Compound & Symmetry & Case & Functional & Remark & Result & measured \\
\hline
Cd2HfSnO6 & P4/m & - & MACE-MPA-0 (machine-learned potential) & - & minimum optical phonon frequency ω_min at the Γ point (imaginary modes negative) -101.6 cm⁻¹ & - \\
Ge1 O4 Si1 & Pmn2_1 & shear strain of +1.5% between the [001] and [100] directions & PBEsol & - & hole effective mass (harmonic mean over directions) 1.252 m_e; energy difference ΔE with respect to the unstrained lattice 1.067 meV atom⁻¹; shear stress 2.668 GPa & - \\
anti-CdCl2-type Cs2O & - & - & PBE+D3 & - & calculated minimum direct band gap 1.340 eV & smallest direct gap 2.2 eV (powder, 4.2 K, optical absorption) \\
Al1 N1 & - & - & PBEsol & - & me* 0.36 m_e & - \\
Ru1 Tl3 & P4_2/mnm & - & PET-OMat-S (machine-learned potential) & - & minimum optical phonon frequency ω_min at the Γ point (imaginary modes negative) 23.74 cm⁻¹ & - \\
Ge3 I8 Sn1 & P3m1 & - & rev-vdW-DF2 & - & mean atomic volume 36.9 Å³/atom & - \\
Al4 Co2 Mo1 W1 & Pmm2 & (001) in-plane biaxial strain of -1% & PBE & not the ground state & electronic DOS in a window of about ±0.2 eV centered on the Fermi energy 0.772 states/eV per atom; spin polarization P close to the Fermi level 7.25 %; largest local magnetic moment (spin contribution) 0.913 μB; energy difference ΔE with respect to the unstrained lattice 2.445 meV atom⁻¹; average in-plane stress (tensile positive) -2.882 GPa & - \\
pre-perovskite PbTiO3 & - & (001) in-plane biaxial strain of +2.4% & r2SCAN & - & mean atomic volume 15.3 Å³/atom & unstrained PbTiO3 (I4/m): volume 14.65 Å³/atom (293 K, diffraction) \\
NaCl-type CdS & - & relaxed from the rocksalt structure & PBE+D4 & - & total energy per atom referenced to the zinc-blende (B3) structure 52.36 meV atom⁻¹ & - \\
CsRbBa2I6 & P4/mmm & at 2 GPa & HSE06@PBE & - & calculated energy band gap 4.36 eV & - \\
C1 Ge7 & P-43m & - & PBE & - & minimum optical phonon frequency ω_min at the Γ point (imaginary modes negative) 81.88 cm⁻¹ & - \\
Ca1 In1 & I4/mmm & - & LDA & - & mean atomic volume 26.1 Å³/atom & - \\
wurtzite InN & P63mc & - & LDA & without LO-TO splitting & highest phonon wavenumber at q = 0 (without LO–TO splitting) 582 cm⁻¹ & InN (F-43m): highest zone-centre phonon 457 cm⁻¹ (film, Raman scattering) \\
Ge2 Pb2 S1 Se2 Te1 & Pm & - & rVV10 & - & ΔHf -0.33 eV/atom & - \\
CoNi2Ge6 & P-3m1 & - & PBE & - & ΔHf -0.17 eV/atom & - \\
wurtzite-derived ZnSiN2 & - & +3% strain along [010], no Poisson relaxation & PBE+D3(BJ) & - & hole effective mass (harmonic mean over directions) 1.121 m_e; energy difference ΔE with respect to the unstrained lattice 9.602 meV atom⁻¹; uniaxial stress σ (positive in tension) 9.545 GPa & - \\
InAlAsBi & Pm & - & revPBE+D3(BJ) & - & calculated energy band gap 0.00 eV & - \\
Li4SiGeO6 & Cm & +2.4% uniaxial strain along [001] & GLLB-SC & doubtful: the differences between the cells may be largely numerical noise or rounding & me* 0.66 m_e & - \\
Au1 Sb2 Sn2 & C222 & - & r2SCAN & - & electronic DOS in a window of about ±0.2 eV centered on the Fermi energy 0.432 states/eV per atom & - \\
Rh2CdSn & Fm-3m & at 2.5 GPa & PET-MAD-S 1.6 (machine-learned potential) & - & mean atomic volume 16.2 Å³/atom & - \\
Cr2 N3 Zr1 & P-3m1 & using the ZrTi2N3 cell parameters & optB86b-vdW & - & magnetic moment 0.84 Bohr magnetons per atom & - \\
O6 Pb2 Sn1 Ti1 & Amm2 & - & HSEsol & - & calculated energy band gap 3.13 eV & - \\
InBP2 & P3m1 & - & MS2 & doubtful: it includes the strain energy of another functional's geometry & ΔHf 0.15 eV/atom & - \\
Ag3 B1 Se3 & R-3c & - & SevenNet-0 (machine-learned potential) & doubtful: it relaxed to a cell whose proportions differ from the given one's by over 8% & G_VRH 9.20 GPa; polycrystalline Young's modulus (Hill) 25.53 GPa; c11 48.38 GPa; c12 31.04 GPa; c13 33.90 GPa; c33 44.93 GPa & - \\